Computed values

| Crystal | Symmetry | Case | experiment | Method | Remark | Result |
|---|---|---|---|---|---|---|
| the gas-phase abstraction CoCl2 + H → CoCl + HCl | - | - | - | ωB97M-V//ωB97X-D3(BJ) | this method missed its lab check on transition metals' reaction enthalpies | ΔH of reaction at 298 K -39.9 kJ mol⁻¹; reaction Gibbs free energy (T = 100 °C, p = 1 bar) -51.7 kJ mol⁻¹; reaction Gibbs free energy (T = 200 °C, p = 1 bar) -55.1 kJ mol⁻¹; reaction Gibbs free energy (T = 300 °C, p = 1 bar) -58.3 kJ mol⁻¹; reaction Gibbs free energy (T = 400 °C, p = 1 bar) -61.3 kJ mol⁻¹ |
| amorphous InGaZnO4 generated with a cooling rate of 3 K/ps | - | O atom (bonded to 3 In and 1 Ga; 2.53 Å from the defect) at an O vacancy holding one H (charge -1; as H on metal; the missing O was bonded to 2 Ga and 1 Zn; nearest metals Zn at 1.4 Å, Ga at 1.4 Å, Ga at 2.0 Å, Zn at 3.4 Å and Zn at 3.7 Å) | - | r2SCAN | such values missed their lab check; a learned potential made the glass; it may ionize in a larger cell; metals trap two of the electrons, and in HSE06 such forms are almost never as stable as charge +1 | ¹⁷O NMR quadrupolar coupling parameter C_Q -1.57 MHz; ηQ 0.87 |
| H2S on hydroxylated m-HfO2(-111) (2.3 terminal OH, 2.3 bridging OH, 2.3 H2O per nm²) | - | undissociated, 0.76 molecules/nm² | - | RPBE-D3//r2SCAN+rVV10 | not checked against measurements; at best metastable, as a reacted form is lower in r2SCAN+rVV10 | Ead (negative values indicate attraction to the surface) -0.52 eV |
| Fe | No. 229 | (110) cleavage, interlayer spacing 1.97 Å at the cleavage plane | - | r2SCAN+rVV10 on rescaled PBEsol geometries | not checked against measurements | relaxed cleavage energy (sum over both faces, 1×1 cell) 5.71 J/m2; sum of the unrelaxed surface energies of the two cleavage faces (γ1 + γ2) 5.72 J/m2; ideal cleavage strength (rigid separation, estimated at the opening where the PBEsol stress peaks) 34.8 GPa |
| CH2OH_ads → CHOH_ads + H_ads on silicon-terminated Mo3Si(110) | - | - | - | optB88-vdW//rev-vdW-DF2 | the same calculation in rev-vdW-DF2 missed its lab check | forward barrier Ea,fwd, referenced to the adsorbed reactant 1.02 eV |
| Ge-doped zinc-blende Zn0.67Mg0.33O (2.08% of cation sites) with 2.08% compensating cation vacancies | - | stress-free, Zn30Mg16GeO48 SQS supercell, one configuration | - | LDA | the same calculation in HSE06 missed its lab check | calculated band gap (counting any defect levels) 1.14 eV |
| the gas-phase dissociation InF2(NH2) → InF2 + NH2 | - | - | - | r2SCAN-D4//ωB97X-D3(BJ) | not checked against measurements | bond strength (BDE, 0 K) 2.64 eV |
| the fifth transition state in the aqueous cleavage of the Si-Ge bond of SiF3-GeH3 (a cluster model of SiGe) by OH⁻ | - | 3 further explicit waters, etchant at 1 mol/L, associative path; at this point: H transfer | - | ωB97M-V/SMD//B3LYP-D4 | - | IAO partial charge of the central Si 2.02 e; net atomic charge of the leaving Ge from IAO population analysis -0.18 e |
| sapphire (Al2O3) | - | Hg_Al, energetically preferred configuration in each charge state | - | r2SCAN | the supercell may bias an open shell's anisotropy; not checked against measurements | lowest eigenvalue of the elastic dipole tensor in charge state 0 (positive for lattice expansion) 17.0 eV; P2 (q = 0), elastic dipole tensor eigenvalue with P1 ≤ P2 ≤ P3 (positive for expansion) 20.4 eV; highest principal component of the elastic dipole tensor, P_max (charge state 0, positive for expansion of the host) 25.4 eV |
| α-cristobalite SiO2(101) with 4.9 single silanols per nm² | - | C atom (in a molecule with no bond to the surface; bonded to 3 H and O; one of 3 alike) of intact adsorbed SiPh(OMe)3, coverage 0.61 per nm² | - | PBEsol ΔSCF on r2SCAN+rVV10 geometries | its lab check passed, but had no case like this | BE(C 1s) relative to E_vac of the surface prior to adsorption (single-line experimental calibration) 292.34 eV |
| La in place of Hf at the head-to-tail 90° domain wall on (011) in polar orthorhombic (Pca21) HfO2 | - | a twin that exchanges b and c, by the operation (a,c,b), charge -1, defect at (0, 0, 0) of the non-polar parent's cell, one defect per 74 Å² of wall, wall moving with oxygen staying in its cation tetrahedron | - | r2SCAN on r2SCAN+rVV10 geometries | not checked against measurements | pristine-wall migration barrier for the same area of wall 0.064 eV |
| β-phase Si3N4 (0001) surface with areal densities of 6.0 NH2/nm² and 6.0 NH/nm² | - | band of the bend of CH bonded to two C and Hf (the 5th highest in wavenumber of 5 such; 5 modes per cell) at the reacting site after the step N-H* + Hf(MeCp)2Me(OMe) → N-Hf(MeCp)2(OMe)* + CH4, simulation cell of 1.5 nm² | - | rev-vdW-DF2 | not checked against measurements; the product may have lower forms | out-of-plane IR intensity per cell 28 km/mol |
| 2×1 reconstruction of the clean Ge(001) surface | - | reaction AsH2C(CH3)3(g) → AsHC(CH3)3* + H* (dissociative adsorption) at neighbouring atoms of two dimers in one row (bare Ge and bare Ge), surface supercell of 2.56 nm² | - | rev-vdW-DF2//r2SCAN+rVV10 | r2SCAN+rVV10 missed its lab check on barriers | energy barrier measured from the adsorbed state 0.60 eV; transition state energy with respect to the isolated reactants -0.42 eV; reverse barrier 0.83 eV |
| Mn at the Σ11 (113)[1-10] symmetric tilt grain boundary in bcc Mo | - | one solute atom per 0.99 nm² | - | RPBE | the same calculation in r2SCAN missed its lab check | lowest segregation energy, referenced to a substitutional site in bulk Mo (negative values favour segregation) -0.89 eV |
| gaseous Rh(cod)Cp | - | cod: 1,5-cyclooctadiene | - | PBE0-D3(BJ) | - | shortest center-to-ligand Rh-C bond length 2.096 angstrom; r_max(Rh–C) between the central atom and its ligands 2.282 angstrom; intrinsic atomic orbital (IAO) charge on the central Rh 0.72 e; Bader partial charge on the central rhodium atom 0.48 e |
| dipolar dissociation (DD) channel e⁻ + RhO(OH)2 → O⁻ + [Rh(OH)2]⁺ + e⁻ (gas phase) | - | - | - | ωB97M-V//ωB97X-D3(BJ) | not checked against measurements; unsure, as CCSD(T) disagrees; a ground state's spin is unsure | thermochemical reaction threshold ΔE(0 K) 11.18 eV |
| HF(ads) → F(ads) + H(ads) on Rh(111) at 11.9 nm⁻² O precoverage | - | A = 1.01 nm² | - | optB88-vdW//rev-vdW-DF2 | not checked against measurements | reaction energy E_rxn, non-interacting separate adsorbates 0.73 eV |
| SiH3N(CH3)2 adsorbed on Si-terminated IrSi(011) (axes b < a < c) precovered with 3.8 PF3 per nm² | - | A = 1.57 nm² | - | rev-vdW-DF2 | this method missed its lab check on clean surfaces | adsorption energy, with more negative values meaning stronger binding -0.73 eV |
| wurtzite Zn0.67Mg0.33O with Y on 8.33% of the cation sites and compensating vacancies on 4.17% of the cation sites | - | stress-free, one quasi-random Zn26Mg16Y4O48 cell | - | r2SCAN | not checked against measurements | lattice constant a 3.274 angstrom; lattice constant c 5.185 angstrom |
| AlH2Cl(ads) → AlH2(ads) + Cl(ads) on Al-terminated θ-phase CuAl2(001) | - | - | - | rev-vdW-DF2 | this method puts whole depositions too far uphill | reaction energy E_rxn, non-interacting separate adsorbates 0.00 eV |
| initially bare CoSi2(111), ending in a Si-Co-Si trilayer, after adsorbing 16.4 H per nm² | - | removal of one surface atom as SiH4(g), cell area 1.10 nm² | - | rev-vdW-DF2//r2SCAN+rVV10 | not checked against measurements; an upper bound | lowest removal energy found among the sites, with any ligands supplied by the surface 1.65 eV |
| clean Si(100)-p(2×2) surface with asymmetric dimers | - | Cl atom (bonded to Zr, and to Si of the surface; one of 2 alike) of intact adsorbed ZrCl4, surface coverage 0.85 nm⁻² | - | PBEsol ΔSCF on r2SCAN+rVV10 geometries | its lab check passed, but had no case like this; partly dissociated, with a bond stretched by over 18%; at best metastable, as a reacted form is lower | BE(Cl 2p3/2) relative to E_vac of the surface prior to adsorption (single-line experimental calibration) 204.67 eV |
| aqueous complex formation ([Pd(H2O)4]^2+ + C2H4NO2^- = [Pd(C2H4NO2)(H2O)2]^+ + 2 H2O) | - | ligand, in any protonation state: glycinate | - | PBE0-D3(BJ)/SMD//B3LYP-D4 with no outer waters | the same calculation in ωB97M-V/SMD missed its lab check; the method's mean absolute error on like measurements is 8.8 log units; a structure keeps a stray imaginary mode | log₁₀ K_bind (25 °C) 30.0 |
| gas-phase dissociation Sn(OtBu)⁺ → Sn + OtBu⁺ (rearranged) | - | - | - | ωB97M-V//ωB97X-D3(BJ) | not checked against measurements; an atom's spin-orbit lowering may be too small | E_diss at 0 K 2.80 eV |
| gas-phase reaction CoHBr → Co + HBr | - | - | - | PBE0-D3(BJ) | not checked against measurements; the saddle lies below the separated products | HTS − H_reactants at 298 K, single step 200.6 kJ mol⁻¹; ΔS‡ (298 K, 1 bar), one step 2 J/(mol K) |
| neutral Ne atom interacting with a neutral Ni atom in vacuum | - | pair energy minus the sum of the isolated-atom energies, lowest state found | - | scalar-relativistic r2SCAN | not checked against measurements | pair interaction energy at an interatomic distance of 0.45 Å 745.3 eV; pair interaction energy at an interatomic distance of 0.5 Å 536.3 eV; pair interaction energy at an interatomic distance of 0.6 Å 297.7 eV; pair interaction energy at an interatomic distance of 0.7 Å 177.4 eV; pair interaction energy at an interatomic distance of 0.8 Å 109.4 eV; pair interaction energy at an interatomic distance of 0.9 Å 67.13 eV |
| wurtzite AlN co-doped with Hf on 4.17% of cation sites and C on 4.17% of anion sites | - | stress-free, Al46Hf2C2N46 SQS supercell, one configuration | - | PBEsol | not checked against measurements | lattice constant a 3.148 angstrom; lattice constant c 4.965 angstrom |
| HfCp(NMe2)3 adsorbed on bare monoclinic ZrO2(-111) | - | undissociated, 0.75 molecules/nm² | - | rev-vdW-DF2//r2SCAN+rVV10 | not checked against measurements | Ead (negative values indicate attraction to the surface) -2.08 eV |
| Zr5AlPb3 | No. 193 | crystal structure from r2SCAN | - | PBEsol + Boltzmann transport with a constant mean free path | the same calculation in r2SCAN missed its lab check; the mean Hall coefficient's sign depends on the scattering that is assumed; so anisotropic that a polycrystal's value can lie far from the mean | apparent carrier density 1/(e·abs(⟨RH⟩)) at 295 K 2.65 ×10²² cm⁻³; 295 K Hall mobility per nm of MFP 1.03 cm²/Vs |
| gas-phase dissociative electron attachment e⁻ + CuCl(NMe3) → Cu(NMe3) + Cl⁻ | - | - | - | ωB97M-V//ωB97X-D3(BJ) | not checked against measurements | thermochemical reaction threshold ΔE(0 K) 1.45 eV |
| Sr3Ir4Sn4 | No. 217 | - | a = 8.079 Å (X-ray diffraction of powder and single crystal) | r2SCAN | - | a 8.113 angstrom |
| bare Cu(111) surface | - | ordered monolayer of the alkyne C20H38 (R-C≡CH → RCC* + ½ H2, R = octadecyl) | - | optB88-vdW on rev-vdW-DF2 geometries | not checked against measurements; a small difference, which magnifies errors | differential reaction energy per molecule from 3.64 to 4.55 molecules/nm² (negative = favorable) -2.6 eV; differential reaction energy per molecule from 4.55 to 5.21 molecules/nm² (negative = favorable) -2.6 eV |